{"compound": "C6H12N2Te4Sn", "space_group": "C2/c, No. 15", "method": "PBEsol", "hole conductivity effective mass (directional harmonic mean) [m0]": 0.818}
{"compound": "NiAs-type MgTe", "system": "+3% biaxial strain parallel to (0001)", "method": "HSE06", "theoretical Eg^dir [eV]": 1.994, "hole conductivity effective mass (directional harmonic mean) [m0]": 0.285, "E_strain [meV atom⁻¹]": 15.09, "half-trace of the in-plane stress tensor (compression negative) [GPa]": 2.959, "lab value": "unstrained MgTe (F-43m): band gap 3.5 eV (quoted in the Experimental column of Table 1)"}
{"compound": "WCrSi4C6", "space_group": "P3m1, No. 156", "method": "r2SCAN", "total magnetic moment per atom [μB/atom]": 0.17}
{"compound": "CsRbPtH4", "space_group": "I-4m2, No. 119", "system": "uniaxial [100] strain of -1%", "method": "r²SCAN0", "theoretical energy band gap [eV]": 4.44}